Computed values

PBEsol run on tungsten(VI) sulfide (WS3) in #191, at 6 GPa finished: lattice parameter a = 8.800 angstrom, cell parameter along the c axis = 4.547 angstrom, ρ_calc = 4.574 g/cm^3, mean nearest-neighbour distance = 2.282 angstrom, shortest S nearest-neighbour distance = 2.273 angstrom, largest S–ligand distance in the first coordination shell = 2.291 angstrom
PET-OMat-S (machine-learned potential) run on CrVO4 in P-421m, +1.2% biaxial strain in the (100) plane finished: volume = 10.4 A^3/atom; vs observed: unstrained CrVO4 (Cmcm): volume 11.38 Å³/atom (diffraction)
LDA run on IrCu6Al in R-3m, -3% biaxial strain in the (0001) plane finished: volume = 11.4 A^3/atom
MACE-MPA-0 (machine-learned potential) run on KYMo2O6 in #123 finished: volume = 13.2 A^3/atom
PET-OMat-S (machine-learned potential) run on AuCuSnBi in #156 finished: volume = 22.9 A^3/atom
PBEsol run on SrCuZnGe2 in #119, -0.75% biaxial strain in the (001) plane finished: theoretical Eg = 0.00 eV
GFN1-xTB (tight binding) run on GeSi2 in P-3m1, -3.6% biaxial strain in the (0001) plane finished: volume = 21.5 A^3/atom
SevenNet-0 (machine-learned potential) run on RuNbO4 in #65 finished: bulk modulus B0 = 219 GPa
PBEsol run on ScCoO3 in #194, at 3 GPa finished: ρ_calc = 4.916 g/cm^3, mean nearest-neighbour distance = 1.913 angstrom, minimum distance from Co to any other atom = 1.861 angstrom
AM05 run on W3Al in #223 finished: theoretical Eg = 0.00 eV
SevenNet-l3i5 (machine-learned potential) run on dilithium tungstate (Li2WO4) in #227, +1.2% biaxial strain in the (001) plane finished: strain energy Es = 0.901 meV per atom, direction-averaged in-plane stress σip (positive for tension) = 1.036 GPa
CHGNet 0.3.0 (machine-learned potential) run on HfTaTi2O8 in #47 finished: volume = 11.6 A^3/atom
HSE06@PBE run on gamma-gallium monoselenide in #160, +1% biaxial strain in the (0001) plane finished: theoretical min. direct gap = 1.407 eV; vs observed: unstrained GaSe (R3m): band gap 2.0 eV
rev-vdW-DF2 run on BePbSTe in R3m finished: average Fermi velocity = 11.29 10⁵ m/s
PBE run on YSc2In2N5 in #44, +0.5% uniaxial strain along [100] finished: conduction-band effective mass = 0.28 m_0
TASK run on NaCl-type silver monochloride, +1% biaxial strain in the (001) plane finished: reciprocal of the direction-averaged inverse hole effective mass = 0.618 m_0